Calculated properties

1. CrRh3(0001) slab [P63/mmc], 8.4 Å film: r2SCAN (remark: doubtful) magnetization M 0.4 μB/atom
2. CsRbH2Cl4 [I422]: PBEsol B_0 14 GPa
3. LiNbO3-type ZnSnO3 [R3c], Te substituting for Sn, 1 in 8: PBEsol substitution energy E_sub 2.7 eV
4. CdS (cadmium(II) sulfide) [Pmmn], (010) face, 19.1 Å film: HSEsol+SOC ionization potential 6.5 eV [lab value: CdS (phase not stated): ionisation energy 7.26 eV (photothreshold)]
5. SrSnGe [P3m1], In substituting for Sn, 1 in 9: r2SCAN+rVV10 (remark: doubtful) substitution energy E_sub -0.1 eV
6. InSnSe3 [P-1], neutral Se vacancy (next to 2 In and 1 Sn), 30-atom cell: r2SCAN (remark: doubtful: the average over energy may be far from the value at the Fermi level itself, and can even change the other way) DOS within ~0.4 eV of E_F 0.156 states/eV per atom
7. ZrNi2Si2 [I4/mmm], Re substituting for Ni, 1 in 10: r2SCAN substitution energy E_sub 1.3 eV
8. SrCa5Se6 [P-62m]: HSE06 theoretical density 3.855 g/cc, average nearest-neighbor distance 2.983 angstrom, cell length a 7.161 angstrom, c lattice constant 7.390 angstrom, average distance from Ca to its 6 nearest neighbors 3.007 angstrom, average distance from Sr to its 6 nearest neighbors 3.075 angstrom
9. La2VIr4Si3 [P-4m2], Ge substituting for Si (5-fold site), 1 in 9: LDA (remark: doubtful: it includes the strain energy of another functional's geometry) substitution energy E_sub 0.7 eV
10. CaCu6Si2 [P4/mmm], neutral antisite Si on the Cu sublattice (6-fold site), 36-atom cell: v2-sregTM DOS within ~0.4 eV of E_F 0.300 states/eV per atom
11. 2H-MoSe2 [P63/mmc], Li substituting for Mo, 1 in 8: r2SCAN+rVV10 (remark: doubtful: the moment doesn't fit the electron count, so bands are partly filled on this k-mesh) net spin magnetic moment per cell 2.874 μB, highest spin magnetic moment among all atomic sites 0.531 μB
12. La3Pt2Si4 [C2/m], (110) surface, 7.8 Å film: r2SCAN surface formation energy 1.3 J/m²
13. MnNi7 [Fm-3m]: PBEsol+DMFT largest lasting magnetic moment of any d shell in the paramagnetic regime 3.570 μB, maximum equal-time d-shell moment 3.718 μB
14. Zr2TiVS8 [P-3m1]: r2SCAN highest spin magnetic moment among all atomic sites 1.341 μB
15. ilmenite-type zinc metasilicate(11-20) slab [R-3], 7.1 Å film: HSE06 electron affinity (EA) 3.4 eV
16. PdF5 [C2/c]: r2SCAN+D3(BJ) DOS within ~0.4 eV of E_F 0.845 states/eV per atom
17. MoInO4 [I41md]: PBEsol+DMFT largest lasting magnetic moment of any d shell in the paramagnetic regime 0.533 μB, maximum equal-time d-shell moment 1.651 μB, quasiparticle mass enhancement 1.505
18. delafossite copper(I) gallium oxide [R-3m]: HSE06 calculated bandgap 2.5 eV [lab value: band gap 2.55 eV (powder, optical absorption)]
19. Ti3Te4(110) slab [C2/m], 3.6 Å film: r2SCAN average nearest-neighbor distance 2.675 angstrom, distance between the top and bottom atomic planes of the slab 2.778 angstrom, shortest interatomic distance d_min 2.651 angstrom
20. Ni4Al(001) slab [I4/m], 7.1 Å film: HSE06 (remark: doubtful: it includes the strain energy of another functional's geometry) surface formation energy 2.3 J/m²
21. HfCoSi(100) slab [I4/mmm], 9.2 Å film: PBEsol DOS within ~0.2 eV of E_F 0.793 states/eV per atom
22. TiVMo2N4 [P-6m2]: r2SCAN ΔH_f -1.0 eV per atom
23. SrMg2F6(10-11) slab [P-31m], 13.6 Å film: LDA calculated min. direct gap 5.979 eV
24. Ti2C (dititanium carbide) [Fd-3m], neutral vacant C site, 24-atom cell, Ti-rich: PBEsol ΔE_f 0.9 eV
25. Fe16IrAu [C2/m]: HSE06 (remark: doubtful: it includes the strain energy of another functional's geometry) ΔH_f 0.0 eV per atom
26. GeBi4Te7 [P-3m1]: r2SCAN+rVV10 cell length a 4.360 angstrom, c lattice constant 24.41 angstrom [lab value: a = 4.352, c = 23.925 Å (hexagonal)]
27. Co5Pt3Pd2 [P4/mmm], Fe substituting for Co (next to 4 Co and 8 Pt), 20% Fe: LDA DOS within ~0.4 eV of E_F 1.168 states/eV per atom, spin polarization P close to the Fermi level -59.80 %, net spin magnetic moment per cell 12.01 μB, highest spin magnetic moment among all atomic sites 2.791 μB
28. Ca2Zn7In [C222]: r2SCAN DOS within ~0.4 eV of E_F 0.403 states/eV per atom
29. Mn2Fe3Pd3Ni2(110) slab [P4mm], 3.8 Å film: PBEsol (remark: not the ground state) average nearest-neighbor distance 2.479 angstrom, distance between the top and bottom atomic planes of the slab 2.153 angstrom, shortest interatomic distance d_min 2.342 angstrom
30. ZrSn3O8 [Immm]: HSE06 average volume per atom 12 Å^3/atom
31. Mn4PdNi5 [Pmmm]: PBEsol DOS within ~0.4 eV of E_F 0.972 states/eV per atom, spin polarization P close to the Fermi level 3.11 %, Γ-point frequency of the computational cell's topmost phonon branch 287.6 1/cm, highest spin magnetic moment among all atomic sites 3.457 μB
32. NbV3Te8 [R-3m], sheet, 1 layer: r2SCAN+D3(BJ) magnetization M 0.3 μB/atom